Computed values

formula  symmetry  system  experimental value  method  remark  result
Y₄SeTe₂  R3̄m, #166  -  -  r2SCAN+D3(BJ)-ATM  -  DOS near E_F (about ±0.2 eV) 0.870 states/eV per atom
Zr₈Pt  I4/mmm, #139  lattice parameters set to Ta₈Pt values  -  SCAN+rVV10  -  DOS near E_F (about ±0.2 eV) 1.242 states/eV per atom
zinc oxide  -  ε_biax = -1.2% in the (101̄0) plane  unstrained ZnO (P63mc): volume = 11.90 Å³/atom (293 K, diffraction)  HSE06  -  average volume per atom 11.9 Å^3/atom
Mo₃WO₁₂  Cm, #8  +3% biaxial strain parallel to (001), zero out-of-plane strain  -  r2SCAN+rVV10  doubtful  m_h* (harmonic average over directions) 1.894 mₑ
BaSrPb₂Te₄  P2/m, #10  -  -  SOGGA  -  enthalpy of formation -0.99 eV per atom
Au₂Ag₂Ga  P4/mbm, #127  [110] axis strained uniaxially by -3%  -  PBEsol+SOC  -  DOS near E_F (about ±0.2 eV) 0.332 states/eV per atom
Mn2AlB2 MAB phase  Cmmm  -2.4% biaxial strain in the (100) plane  -  optPBE-vdW  -  total magnetic moment per atom 0.08 μ_B/atom
Pr₂ZnSi  P4/mmm, #123  -  -  PBEsol  -  average band velocity magnitude at E_F 0.694 10⁵ m/s; spin polarisation in the vicinity of the Fermi level 81.51 %; max. atomic spin moment m_s 1.961 Bohr magnetons
Sc₄RhAu₂Ga  R3̄m, #166  under 3 GPa  -  PET-MAD-S 1.6 (machine-learned potential)  -  average volume per atom 18.1 Å^3/atom
CuNi₂AuIn₂  Cmmm, #65  -  -  PBEsol  -  DOS near E_F (about ±0.2 eV) 0.589 states/eV per atom
RuNi₃Cu₄  Cmm2, #35  -  -  MACE-MPA-0 (machine-learned potential)  -  enthalpy of formation 0.12 eV per atom
In2Ga5P7  R3m  -  -  r2SCAN  -  a-axis lattice constant 3.941 Å; c-axis length 67.91 Å; density 4.335 g/cm^3; average distance from each atom to its closest neighbor 2.389 Å; shortest Ga–neighbor distance in the first coordination shell 2.349 Å; d_max from Ga to its first coordination shell 2.398 Å